PBEsol run on FrRb2Br3 in P-3m1 finished: V/N = 43.0 Å^3/atom
r2SCAN run on Ca2 Ga1 Ru1 in R3m, #160 finished: V/N = 28.5 Å^3/atom
SevenNet-0 (machine-learned potential) run on Ga1 In2 N3 Ti9 in P-3m1, #164 finished: V/N = 14.5 Å^3/atom
r²SCAN+D3(BJ) run on H1 I1 Te1 Zr1 in R3m, #160 finished: V/N = 22.9 Å^3/atom
HSE06 run on Ag3 Ge4 Pd1 Pt8 in Cm, #8 finished: V/N = 15.7 Å^3/atom
r2SCAN run on C1 Fe2 Si2 Y2 in C2/m, #12 finished: V/N = 15.3 Å^3/atom
r²SCAN+SOC run on Au2 Nb1 in Cmmm, #65 finished: V/N = 17.1 Å^3/atom; vs observed: Au2 Nb1 (P6/mmm): volume 16.69 Å³/atom (diffraction)
MACE-MPA-0 (machine-learned potential) run on Cd1 Ni2 Pd2 Sc2 Zn1 in P-4m2, #115 finished: V/N = 15.9 Å^3/atom
MACE-MPA-0 (machine-learned potential) run on O8 Sc1 Ta2 Y1 in C2, #5 finished: V/N = 12.0 Å^3/atom
PBEsol run on C1 Ge3 Si5 Sn3 in Cm, #8 finished: V/N = 22.0 Å^3/atom
PBEsol run on SrYAgSSe2 in Cmcm finished: V/N = 23.5 Å^3/atom
HSE06 run on Cs1 K1 Te1 in P4/nmm, #129 finished: V/N = 48.1 Å^3/atom
MACE-MPA-0 (machine-learned potential) run on Fe5 Sc1 in P6/mmm, #191 finished: V/N = 13.6 Å^3/atom
PET-MAD-S 1.6+D3(BJ) (machine-learned potential) run on Al4 As2 In1 Sb3 in Cm, #8 finished: V/N = 27.4 Å^3/atom
PET-OMAD-S (machine-learned potential) run on Ir4 Mo5 Rh1 in P4/mmm, #123 finished: V/N = 14.5 Å^3/atom
BEEF-vdW run on ordered Ta0.25Nb0.75Se2 in P-3m1, #164 finished: V/N = 23.3 Å^3/atom
HSE06 run on As1 Bi2 La8 P3 Te2 in C2/m, #12 finished: V/N = 31.3 Å^3/atom
rVV10 run on ordered Mo0.75W0.25Se2 in Imm2, #44 finished: V/N = 21.3 Å^3/atom
PBEsol run on Ba1 In5 Y4 in P4/mmm, #123 finished: V/N = 27.4 Å^3/atom
r²SCAN+rVV10 run on Co4 Ir4 Rh1 Ti3 in P2/m, #10 finished: V/N = 13.2 Å^3/atom
PET-MAD-S 1.6 (machine-learned potential) run on Pb6S2TeSe3 in C2 finished: V/N = 29.6 Å^3/atom
r2SCAN run on CaIrO4 in C2/c finished: V/N = 14.1 Å^3/atom
N12 run on Ir2 Si1 in Pnma, #62 finished: V/N = 13.4 Å^3/atom
SOGGA run on As1 Cu1 Si1 Zr1 in P4/nmm, #129 finished: V/N = 15.6 Å^3/atom
r2SCAN run on CuAl2O4 spinel finished: V/N = 9.4 Å^3/atom; vs observed: volume 9.33 Å³/atom (diffraction)
PBEsol run on HfCu4Zn4 in I4/mmm finished: V/N = 13.6 Å^3/atom
MACE-MPA-0 (machine-learned potential) run on Co2 Fe3 Ni6 Pt1 in Pm, #6 finished: V/N = 11.7 Å^3/atom
HSE06 run on Bi1 Br1 O2 Sr1 in P21/m, #11 finished: V/N = 23.3 Å^3/atom; vs observed: Bi1 Br1 O2 Sr1 (Cmcm): volume 20.88 Å³/atom (diffraction)
PBEsol run on AlGa3Se4TeS in Pm finished: V/N = 27.7 Å^3/atom
PBEsol run on S1 Se2 Zn3 in I-4m2, #119 finished: V/N = 21.3 Å^3/atom
PBEsol run on Li3SbO4 in P2/c finished: V/N = 9.5 Å^3/atom; vs observed: volume 9.49 Å³/atom (293 K, diffraction)
PET-MAD-S 1.6 (machine-learned potential) run on Al4 Ir5 Mo1 in P4/mmm, #123 finished: V/N = 13.8 Å^3/atom